## Mg3ZnAl2P2N8 (space group P1, #1)
HSE06 results
atomic volume: 10.6 Å^3/atom

## SrCrO2 (space group P4/mmm, #123), biaxial ε∥ = +2%, (100) plane
HSE06 results
atomic volume: 14.1 Å^3/atom

## V4Pd5Pt3 (space group C2)
r2SCAN results
atomic volume: 14.3 Å^3/atom

## Bi2TaVO8 (space group P2/c, #13)
SevenNet-l3i5+D3(BJ) (machine-learned potential) results
atomic volume: 15.2 Å^3/atom

## Hg2Zn5S5Se2 (space group R3m, #160)
Stillinger-Weber (force field) results
atomic volume: 22.1 Å^3/atom

## C26H26Br2N2Te3 (space group P-1)
r²SCAN+D3(BJ) results
atomic volume: 11.3 Å^3/atom

## cobalt (space group Fm-3m, #225), -1% strain applied along the [001] axis
PET-OMat-S (machine-learned potential) results
atomic volume: 10.8 Å^3/atom
measured: unstrained Co (Fm-3m): volume = 11.17 Å³/atom (diffraction)

## HfZr4In (space group Cmmm)
PBEsol results
atomic volume: 21.7 Å^3/atom

## SnZrO3 (space group P4mm, #99), -1% strain applied along the [110] axis
r2SCAN results
atomic volume: 14.4 Å^3/atom

## thiourea (CH4N2S) (space group Pnma, #62), 6 GPa
rVV10 results
atomic volume: 8.4 Å^3/atom
measured: CH4N2S (Pnma) at ambient pressure: volume = 11.27 Å³/atom (diffraction)

## Fe2Mn3Pt2Ni (space group Pmm2, #25)
PBEsol results
atomic volume: 12.3 Å^3/atom

## AgAuGa2Se4 (space group Fmm2, #42)
r2SCAN results
atomic volume: 24.7 Å^3/atom

## Ba4Hf3O10 (space group I4/mmm, #139), -1% strain applied along the [001] axis
PBEsol results
atomic volume: 15.0 Å^3/atom

## Ti4Ta4TeSe3 (space group I4mm)
r²SCAN+D3(BJ) results
atomic volume: 19.0 Å^3/atom

## In3Ga4Sb4As3 (space group R3m, #160), biaxial ε∥ = +3.6%, (0001) plane
r2SCAN results
atomic volume: 30.4 Å^3/atom

## Sr2Ca2Sb2Se (space group I4/mmm), at 1 GPa
PET-OMAD-S (machine-learned potential) results
atomic volume: 32.9 Å^3/atom

## tetragonal cesium perrhenate (space group I41/amd, #141), 6 GPa
PET-OMat-S (machine-learned potential) results
atomic volume: 18.6 Å^3/atom

## ordered MgSe0.125Te0.875 (space group Pmm2, #25)
CHGNet 0.3.0 (machine-learned potential) results
atomic volume: 33.5 Å^3/atom

## CsCl-type MgY
HSE12+SOC results
atomic volume: 27.7 Å^3/atom
measured: volume = 27.37 Å³/atom (diffraction)

## C12H12N2S2 (space group P-1, #2), 3 GPa
r²SCAN+D3(BJ) results
atomic volume: 8.7 Å^3/atom

## TlAu2Sb (space group P4/mmm, #123)
PBEsol results
atomic volume: 23.2 Å^3/atom

## Cs3K2AuAs2 (space group R-3m, #166)
HSE06 results
atomic volume: 37.1 Å^3/atom

## Mn2Pd4SiGe (space group Amm2), spins alternating (110) planes
PBEsol results
atomic volume: 14.4 Å^3/atom

## Hf2MoSe4Te2 (space group P-6m2)
rev-vdW-DF2 results
atomic volume: 25.5 Å^3/atom

## ordered AlSe0.5S0.5 (space group P-3m1, #164)
r²SCAN+D3(BJ) results
atomic volume: 23.2 Å^3/atom

## HfTaCN (space group P3m1)
r2SCAN results
atomic volume: 11.9 Å^3/atom

## BeCuGaSe3 (space group Cc, #9)
PBEsol results
atomic volume: 19.9 Å^3/atom

## GdAgAl4Ge2 (space group R-3m, #166)
PBEsol results
atomic volume: 19.7 Å^3/atom

## Sn5S2Se2Te (space group R3m, #160), 0.5 GPa
SevenNet-0 (machine-learned potential) results
atomic volume: 27.8 Å^3/atom

## KAlSe2 (space group I-42d, #122), 6 GPa
MACE-MPA-0+D3(BJ) (machine-learned potential) results
atomic volume: 23.7 Å^3/atom

## In2Ga2PSb3 (space group P3m1, #156), 2 GPa
r²SCAN0 results
atomic volume: 28.1 Å^3/atom

## AuO (space group P21/c, #14)
r2SCAN results
atomic volume: 14.8 Å^3/atom